Computed values

| Formula | Space group | Case | experiment | Theory | Remark | Result |
|---|---|---|---|---|---|---|
| C10H18Br2N4S2Sn | P-1 | at 0.5 GPa | C10H18Br2N4S2Sn (P-1): a = 8.641, b = 7.236, c = 7.337 Å (293 K, X-ray diffraction, on the paper's own axes) | r²SCAN+D3(BJ) | - | a 6.811 angstrom; b-axis lattice constant 7.153 angstrom; lattice parameter c 8.579 angstrom; density 2.252 g/cc; average nearest-neighbor distance 1.215 angstrom; d_min(C–first shell) 1.073 angstrom |
| ZnMgO2 | Cm | - | - | r2SCAN | - | a 11.75 angstrom; b-axis lattice constant 3.263 angstrom; lattice parameter c 7.621 angstrom; density 4.274 g/cc; average nearest-neighbor distance 1.966 angstrom; interaxial angle β in the conventional cell 103.8 ° |
| Sn4Pt | Ccce | +0.5% uniaxial strain along [100] | Sn4Pt (Ccce): a = 6.419 Å (298 K, Bond X-ray diffractometry, on the paper's own axes) | r2SCAN | doubtful: the k-mesh, or the interpolation on it, may be too coarse | a 6.493 angstrom; b-axis lattice constant 11.44 angstrom; lattice parameter c 6.451 angstrom |
| Al2In2PAs3 | Cmmm | - | - | r2SCAN | - | a 7.766 angstrom; b-axis lattice constant 10.86 angstrom; lattice parameter c 3.847 angstrom; density 5.524 g/cc; average nearest-neighbor distance 2.697 angstrom; d_min(In–first shell) 2.675 angstrom |
| GeSiC2 | Pmm2 | - | - | r2SCAN | - | a 2.567 angstrom; b-axis lattice constant 3.397 angstrom; lattice parameter c 5.340 angstrom; density 4.449 g/cc; average nearest-neighbor distance 1.779 angstrom |
| N | P6_3/mmc | - | a = 4.039, c = 6.67 Å (β, hexagonal, 35 K), density = 0.995 g/cm³ (β, hcp, 39 K, X-ray diffraction) | HSE06+D3 | - | a 3.668 angstrom; density 1.075 g/cc; average nearest-neighbor distance 1.102 angstrom; d_min(N–first shell) 1.102 angstrom; longest N bond length in the first coordination shell 1.102 angstrom |
| Ga4PdCo2Ir | C2/m | R-3m order | - | r2SCAN | - | a 7.305 angstrom; b-axis lattice constant 4.215 angstrom; lattice parameter c 7.274 angstrom; density 10.94 g/cc; average nearest-neighbor distance 2.562 angstrom |
| As4GeS8 | F-43m | at 4.5 GPa | - | HSE06 | - | a 10.25 angstrom; density 3.877 g/cc; average nearest-neighbor distance 2.314 angstrom; d_min(As–first shell) 2.394 angstrom; longest As bond length in the first coordination shell 2.688 angstrom; volumetric strain -8.143 % |